Simulation summary

Crystal; Symmetry; Case; Theory; Remark; Result; experiment
Pt2Ni2Cu2Al9; P-3m1; -; HSEsol; -; density of states within about 0.4 eV of the Fermi level 0.172 states/eV per atom; -
CaTi2O4; Cmcm, no. 63; calcium-site hafnium (Hf_Ca), 1 in 6; DFT-r2SCAN; -; density of states within about 0.4 eV of the Fermi level 0.449 states/eV per atom; -
MgAuSb; I-4m2, no. 119; antimony-site tin (Sn_Sb), under -2% of biaxial strain in the (001) plane, 25% Sn; MVS; -; density of states within about 0.4 eV of the Fermi level 0.183 states/eV per atom; -
NbRh5Si; P4/mmm, no. 123; rhodium-site gold (Au_Rh) (11-fold site), 1 in 20; DFT-PBEsol; -; density of states within about 0.4 eV of the Fermi level 0.694 states/eV per atom; -
Zr2VAl3; R-3m, no. 166; -; DFT-r2SCAN; -; density of states within about 0.4 eV of the Fermi level 0.829 states/eV per atom; -
NbW3S6Se2; Imm2; -; HSEsol; doubtful; density of states within about 0.4 eV of the Fermi level 0.196 states/eV per atom; -
Nd2Ru2O7; I41/amd, no. 141; -; DFT-PBEsol; -; "density of states within about 0.4 eV of the Fermi level 1.605 states/eV per atom; spin polarisation near the Fermi level 58.80 %; largest spin moment on one atom 2.779 μB"; Nd2Ru2O7 (Fd-3m): ordered moment = 1.54 μB (for Nd, at 0.4 K, by neutron diffraction, on a powder)
Yb4Os7Ge6; Im-3m, no. 229; -; HSEsol; -; density of states within about 0.4 eV of the Fermi level 0.569 states/eV per atom; -
MgPd4In3; I4/mmm, no. 139; neutral antisite palladium on the indium sublattice (Pd_In) (8-fold site), 32-atom cell; optB88-vdW; -; density of states within about 0.4 eV of the Fermi level 0.364 states/eV per atom; -
Ca3Ag2Al9; C2/m, no. 12; -; DFT-r2SCAN; -; density of states within about 0.4 eV of the Fermi level 0.238 states/eV per atom; -
Co4Pt5Cu; P4/mmm, no. 123; cobalt-site iron (Fe_Co) (site 2 of 2), 25% Fe; DFT-r2SCAN; -; "density of states within about 0.4 eV of the Fermi level 0.718 states/eV per atom; spin polarisation near the Fermi level -54.82 %; net spin moment of the cell 11.06 μB; largest spin moment on one atom 3.283 μB"; -
Ti6PdBi; Pm-3, no. 200; bismuth-site lead (Pb_Bi), 1 in 4; DFT-r2SCAN; -; density of states within about 0.4 eV of the Fermi level 1.026 states/eV per atom; -
YScTi2V2Ir4; C222, no. 21; -; DFT-PBEsol; doubtful: it relaxed to a cell whose proportions differ from the given one's by over 8%; "density of states within about 0.4 eV of the Fermi level 0.786 states/eV per atom; shear modulus (Hill average) 47.16 GPa; Young's modulus (Hill average) 129.8 GPa; highest zone-centre vibration of the computed cell 355.5 cm⁻¹; energy of mixing from YTiVIr2 and ScTiVIr2 in the I-4m2 structure 2.678 meV/atom; Poisson's ratio (Hill average) 0.376"; -
La2Rh4AgSb3; P-4m2, no. 115; -; r2SCAN+SOC; doubtful: the average over energy may be far from the value at the Fermi level itself, and can even change the other way; density of states within about 0.4 eV of the Fermi level 0.572 states/eV per atom; -
Nb2WCN2; P-6m2, no. 187; neutral carbon monovacancy (V_C), 24-atom cell; SCAN; -; density of states within about 0.4 eV of the Fermi level 0.357 states/eV per atom; -
HfMoCN; P31m; In substituting for Mo (3-fold site), 1 in 9; HISS; -; density of states within about 0.4 eV of the Fermi level 0.188 states/eV per atom; -
In2Al2N3P; Pm, no. 6; -; BEEF-vdW; -; density of states within about 0.4 eV of the Fermi level 0.052 states/eV per atom; -
Ag3AsO4; P-43n, no. 218; arsenic-site nickel (Ni_As), 1 in 4; AM05; -; "density of states within about 0.4 eV of the Fermi level 0.417 states/eV per atom; spin polarisation near the Fermi level -13.40 %; net spin moment of the cell 4.873 μB; largest spin moment on one atom 1.812 μB"; -
Ba2PdZn4Ge3; C222, no. 21; zinc-site gallium (Ga_Zn) (site 3 of 3), 1 in 12; DFT-HSE06; -; density of states within about 0.4 eV of the Fermi level 0.228 states/eV per atom; -
1T-PtSe2; -; -; DFT (LDA); -; density of states within about 0.4 eV of the Fermi level 0.274 states/eV per atom; -
1T-VSe2; P-3m1, no. 164; vanadium-site tantalum (Ta_V), 1 in 9; r2SCAN+D3(BJ); -; "density of states within about 0.4 eV of the Fermi level 0.484 states/eV per atom; spin polarisation near the Fermi level 76.15 %; net spin moment of the cell 9.521 μB; largest spin moment on one atom 1.412 μB"; -
SnHfNb2S8; P2/m; neutral Sn-on-S antisite (next to 1 Nb and 2 Sn), 24-atom cell; DFT (LDA); -; density of states within about 0.4 eV of the Fermi level 0.386 states/eV per atom; -
Co3Si; P63/mmc, no. 194; silicon-site tungsten (W_Si), 1 in 6; DFT-PBEsol; -; density of states within about 0.4 eV of the Fermi level 1.292 states/eV per atom; -
TiCoGe; P31m, no. 157; -; DFT-HSE06; -; "density of states within about 0.4 eV of the Fermi level 0.308 states/eV per atom; spin polarisation near the Fermi level -25.36 %; largest spin moment on one atom 1.722 μB"; -
Sr2CaAg2; P4/mbm, no. 127; neutral interstitial silver (Ag_i), 30-atom cell; HISS; -; density of states within about 0.4 eV of the Fermi level 0.547 states/eV per atom; -
ScFe4Ga4Al4; I4/mmm, no. 139; neutral iron monovacancy (V_Fe), 26-atom cell; DFT-r2SCAN; -; "density of states within about 0.4 eV of the Fermi level 0.462 states/eV per atom; spin polarisation near the Fermi level -29.14 %; net spin moment of the cell 13.49 μB; largest spin moment on one atom 2.288 μB"; -
MoSi2-type Ti2Pd; I4/mmm, no. 139; titanium-site bismuth (Bi_Ti), 10% Bi; HISS; -; density of states within about 0.4 eV of the Fermi level 0.462 states/eV per atom; -
VIr6Rh; P4/mmm, no. 123; neutral interstitial hydrogen (H_i), 32-atom cell; HISS; -; density of states within about 0.4 eV of the Fermi level 0.599 states/eV per atom; -
A15 V3Pd; -; vanadium-site niobium (Nb_V), 1 in 24; rMS-RPBEl; -; density of states within about 0.4 eV of the Fermi level 1.278 states/eV per atom; -
MgZr3N4; I4/mmm, no. 139; -; BEEF-vdW; -; density of states within about 0.4 eV of the Fermi level 0.223 states/eV per atom; -
AgCuAl6; Fm-3m; neutral Cu-on-Al antisite, 32-atom cell; DFT-PBEsol; doubtful; density of states within about 0.4 eV of the Fermi level 0.362 states/eV per atom; -
D022 TiAl3; -; titanium-site antimony (Sb_Ti), 20% Sb; r2SCAN+D3(BJ); -; density of states within about 0.4 eV of the Fermi level 0.370 states/eV per atom; -